Task: estimate the PET-OMat-S (machine-learned potential) result for lutetium at the uranium position (Lu(U)) in V₂U (space group Fd-3m) (1 in 8).
Answer: energy of substitution 0.48 eV

Task: estimate the B3LYP result for RuScSr₂O₆ (space group C2/m) (remark: not the ground state).
Answer: calculated largest spacing between adjacent energy levels near the Fermi level 2.079 eV, calculated HOMO-LUMO energy gap ΔEHL 2.079 eV and maximum spin magnetic moment on a single atom 1.808 μB
Measurements on RuScSr2O6 (P21/c) find an ordered moment of 1.97 μB (for Ru, 3 K, neutron powder diffraction).

Q: What does GGA-PBEsol give for the (001) orthorhombic CrYO₃ surface (7.8 Å film) (remark: not the ground state)?
A: The γ_surf is 1.67 J/m2.

Q: What does r²SCAN give for cadmium at the gold position (CdAu) (site 2 of 3) in Ga₃CuAu₄La₂ (space group P-4m2) (1 in 16)?
A: The near-Fermi-level density of states (DOS, window half-width ≈ 0.4 eV) is 0.516 states/eV per atom.

Q: What does GGA-PBEsol give for ordered Mg₀.₇₅Hg₀.₂₅Se (space group P-43m)?
A: The formation energy from the elements is -0.95 eV per atom.

Task: estimate the GGA-PBEsol result for indium at the cadmium position (InCd) in Sn₂Cd₂Rb₃Cs (space group Pm) (25% In).
Answer: calculated HOMO-LUMO energy gap ΔEHL 0.000 eV

Q: What does WC give for the (100) surface of LaFeCN (space group P4/nmm) (9.0 Å film)?
A: The near-Fermi-level density of states (DOS, window half-width ≈ 0.2 eV) is 0.472 states/eV per atom.

Q: What does rVV10 give for a two-dimensional (2D) nanosheet of Ga₄In₂Te₃S₃ (space group Cm) (1 layer)?
A: The formation energy from the elements is -0.38 eV per atom.

Task: estimate the r²SCAN result for zirconium at the tungsten position (ZrW) (site 1 of 2) in CoRu₅W₂ (space group Amm2) (1 in 8).
Answer: a-axis lattice constant 4.309 Å, cell length b 5.436 Å, lattice parameter c 9.414 Å, average nearest-neighbor distance at the 12-coordinate dopant site 2.747 Å and relative change in volume per atom 1.103 %

Task: estimate the r²SCAN+rVV10 result for Zr₈N₂O (space group C2/m).
Answer: formation energy from the elements -1.35 eV per atom

Task: estimate the SCAN result for Au₂SiO₃ (space group Cc).
Answer: average electron effective mass 0.94 mₑ

Task: estimate the mBEEF result for a two-dimensional (2D) nanosheet of Pt₂SnSe₆ (space group P-31m) (1 layer) (remark: doubtful).
Answer: directional harmonic mean hole mass ⟨1/mh*⟩⁻¹ 0.673 mₑ

Task: estimate the r²SCAN+D3(BJ) result for a two-dimensional (2D) nanosheet of TiP₂S₆ (space group R3) (2 layers).
Answer: directional harmonic mean hole mass ⟨1/mh*⟩⁻¹ 1.480 mₑ

Task: estimate the BEEF-vdW result for tin at the germanium position (SnGe) in PdHfGe (space group P6₃mc) (1 in 12).
Answer: near-Fermi-level density of states (DOS, window half-width ≈ 0.4 eV) 0.287 states/eV per atom

Q: What does GGA-PBEsol give for Ni2Cu4Al9 (space group P-3m1)?
A: The near-Fermi-level density of states (DOS, window half-width ≈ 0.4 eV) is 0.228 states/eV per atom.

Q: What does HSEsol+SOC give for the (110) BiSO₃F surface (space group P2₁/m) (7.6 Å film)?
A: The calculated energy gap is 3.85 eV.